Simulation summary

Calculations on monoclinic CsLiPaTe3 (space group P21/m) with r2SCAN+rVV10 yield a volume per atom of 38.5 Å³/atom.

Calculations on orthorhombic VCr2Ge (space group Ama2) with r²SCAN yield a volume per atom of 12.6 Å³/atom.

With r2SCAN+rVV10, we obtain for orthorhombic LiPaSnSe4 (space group Imma) a volume per atom of 28.9 Å³/atom.

Calculations on monoclinic Sc4BiSb2Se (space group P2/m) with r²SCAN yield a volume per atom of 24.6 Å³/atom.

Calculations on monoclinic CsFeInF6 (space group C2) with r2SCAN+U yield a volume per atom of 19.7 Å³/atom.

With r2SCAN+rVV10, we obtain for monoclinic CsSr2YBr8 (space group P2/m) a volume per atom of 38.2 Å³/atom.

Calculations on La4Rh2Ag (space group Cc) with r²SCAN yield a volume per atom of 27.4 Å³/atom.

Calculations on monoclinic Na2LiUBr6 (space group P21/c) with r2SCAN+U yield a volume per atom of 29.3 Å³/atom.

Calculations on tetragonal MgIn5 (space group P4/mmm) with r²SCAN yield a volume per atom of 25.2 Å³/atom.

With r²SCAN, we obtain for monoclinic Ba2GdCu5S6 (space group C2/m) a volume per atom of 20.3 Å³/atom.

With r²SCAN, we obtain for trigonal La6InGe2S14 (space group P3) a volume per atom of 24.1 Å³/atom.

Calculations on tetragonal Li2TlPSe4 (space group I-42m) with r2SCAN+rVV10 yield a volume per atom of 24.2 Å³/atom.

Calculations on triclinic LaNCl3 (space group P-1) with r2SCAN+rVV10 yield a volume per atom of 29.0 Å³/atom.

With r2SCAN+U, we obtain for monoclinic Sr2Mn(OH)6 (space group P21/c) a volume per atom of 9.9 Å³/atom. As measured, it has a volume of 9.65 Å³/atom (298 K, diffraction).

With r²SCAN, we obtain for hexagonal MnFe3 (space group P63/mmc) a volume per atom of 12.1 Å³/atom.

Calculations on orthorhombic Sr2ZnGe3 (space group Fmmm) with r²SCAN yield a volume per atom of 24.5 Å³/atom.

With r²SCAN, we obtain for tetragonal MgNiRh2 (space group I-4m2) a volume per atom of 13.4 Å³/atom.

With r²SCAN, we obtain for Ba2Zn(P3O9)2(O2)5 (space group C2/c) a volume per atom of 17.8 Å³/atom.

With r2SCAN+U, we obtain for monoclinic LiMn2(PO4)2 (space group P21) a volume per atom of 11.2 Å³/atom.

Calculations on tetragonal PdAgSn (space group P4/nmm) with r²SCAN yield a volume per atom of 18.4 Å³/atom.

With r²SCAN, we obtain for monoclinic Na5GaGe2 (space group P21/m) a volume per atom of 26.3 Å³/atom.

Calculations on ScMgAl (space group P63/mmc) with r²SCAN yield a volume per atom of 20.1 Å³/atom.

Calculations on tetragonal Ag2GaAsSe4 (space group I-4) with r2SCAN+rVV10 yield a volume per atom of 26.0 Å³/atom.

With r2SCAN+U, we obtain for rhombohedral PtCrO2 (space group R-3m) a volume per atom of 11.2 Å³/atom.